At the PBEsol level, Ge3Si5C5Sn3 in Pm, No. 6 shows a density of states within about 0.4 eV of the Fermi level of 0.186 states/eV per atom.
According to LDA, aluminum indium oxide (AlInO3) in R3c, No. 161 has a mean electron mass of 0.27 m_e.
According to PBE, CrGeTe2 in Pnnm, No. 58 has a volume of 25.5 Å³/atom.
At the MACE-MPA-0+D3(BJ) (machine-learned potential) level, sodium tantalum niobium oxide (Na2TaNbO6) in P4/m, No. 83 shows an energy of formation of -2.73 eV/atom.
At the PBEsol level, SnGeTe2(11-20) in R3m, No. 160 (thickness t = 8.6 Å) shows an ionization energy of 4.52 eV.
According to PBEsol, the (110) facet of TaV4 intermetallic in C2/m, No. 12 (thickness t = 12.2 Å) has a density of states within about 0.2 eV of the Fermi level of 1.495 states/eV per atom.
At the r²SCAN+rVV10 level, FeB-type YPt(010) in Pnma, No. 62 (thickness t = 6.7 Å) (remark: doubtful: it includes the strain energy of another functional's geometry) shows a surface energy of 1.66 J/m2.
According to PBE, B2 CoFe(110) (thickness t = 10.0 Å) has a work function of 4.85 eV.
At the PBEsol level, kesterite Ag2ZnGeS4 in I-4, No. 82 shows a lattice constant a of 5.640 Å and a lattice constant c of 10.49 Å.
At the PET-MAD-S 1.6 (machine-learned potential) level, a neutral vacant aluminum site in LiPtAl2 intermetallic in Fm-3m, No. 225 (relative to the pure elements, supercell of 32 atoms) shows a defect formation energy of 1.46 eV.
At the PET-OMat-S (machine-learned potential) level, the (11-20) surface of ZrV2CN2 in P3m1 (7.6 Å film) shows a surface energy of 2.04 J/m2.
According to PBE, the (10-10) facet of LaY intermetallic in P6_3/mmc, No. 194 (thickness t = 9.6 Å) has a surface energy of 0.88 J/m2.
At the SevenNet-0 (machine-learned potential) level, Fe3Co2 intermetallic in R-3m, No. 166 shows a volume of 11.3 Å³/atom.
As measured, Bi2Te2Se (R-3m) has a band gap of 0.3 eV (kawazulite, rhombohedral tetradymite-type, single crystal, 295 K, infrared reflectance with Kramers-Kronig analysis). At the r²SCAN+D3(BJ) level, Bi2Te2Se in R-3m, No. 166 shows a calculated band gap of 0.27 eV.
At the PBEsol level, the (110) facet of Fe2RuPb intermetallic in Fm-3m, No. 225 (thickness t = 6.5 Å) shows a net moment of 1.61 μB/atom.
According to PBEsol, a neutral Ti-on-Si antisite in TiSiC2 in P3m1 (36-atom cell) has a mean outward shift of the defect site's first shell of neighbours of 0.095 Å and a largest shift of a host atom of 0.168 Å.
According to PBEsol, K2NaAlAs2 in Ibam has a calculated band gap of 0.95 eV.
At the SevenNet-0 (machine-learned potential) level, bismuth on the tin site in tin silicide (SnSi2) in I-4m2, No. 119 (site fraction 1/10) shows a substitution energy of 0.81 eV.
At the RPBE level, LiBGeO4(100) in I-4, No. 82 (thickness t = 11.4 Å) shows an ionization energy of 6.98 eV.
According to PBEsol, zirconium titanium silicide (ZrTi3Si4) in Pm, No. 6 has a bulk modulus of 154 GPa.
At the LDA level, GeSi2C2Sn in P3m1, No. 156 shows a volume of 15.0 Å³/atom.
At the PBEsol level, a neutral vacant silicon site (next to 4 Si) in GeSi7 in P-43m, No. 215 (supercell of 32 atoms, under germanium-rich conditions) (remark: doubtful: it includes the strain energy of another functional's geometry) shows a defect formation energy of 3.67 eV.
At the MACE-MPA-0 (machine-learned potential) level, Cs2AgInBrCl5 in I4mm shows a volume of 31.5 Å³/atom.
At the MACE-MPA-0 (machine-learned potential) level, Li4Ta3NbO12 in R3 shows a transverse speed of sound in a polycrystal of 3.421 km/s and an elastic Debye temperature of 508.2 K.
At the PBEsol level, In substituting for Mg (site 3 of 3) in Mg2ZnO3 in P-3m1 (1 in 16) shows a substitution energy of 4.67 eV.
At the PET-OMAD-S (machine-learned potential) level, NbSiC2(11-20) in R3m, No. 160 (thickness t = 6.4 Å) shows a surface energy of 1.98 J/m2.
At the PW91 level, a neutral vacant oxygen site (site 1 of 2) in ZnSnO3 (zinc metastannate) in R32, No. 155 (relative to the pure elements, supercell of 40 atoms) (remark: doubtful: it includes the strain energy of another functional's geometry) shows a defect formation energy of 2.91 eV.
According to PBEsol, P substituting for C (next to 6 Ta) in Zr3Ta4C7 in C2/m (14.3% P) has a density of states within about 0.4 eV of the Fermi level of 0.305 states/eV per atom.
At the r²SCAN+rVV10 level, Hf2ZrSe6 in P-3m1 shows a calculated widest gap near the Fermi level of 0.424 eV and a calculated gap between filled and empty levels of 0.424 eV.
According to PBEsol, the (100) facet of TaAs2 (tantalum diarsenide) in C2/m, No. 12 (thickness t = 12.2 Å) has a mean distance to the nearest neighbour of 2.605 Å, a distance between the film's outermost nuclei of 10.58 Å and a shortest distance between two atoms of 2.507 Å.
Experimentally, Ta2O5 (phase not stated) has a band gap of 4.2 eV (300 K). At the TPSS level, Ta2O5 (tantala) in Pmmn, No. 59 shows a calculated widest gap near the Fermi level of 2.360 eV and a calculated gap between filled and empty levels of 2.360 eV.
In the lab, CaZnF4 (I41/a) shows a volume of 13.00 Å³/atom (diffraction). According to LDA, CaZnF4 in I41/a has a volume of 11.8 Å³/atom.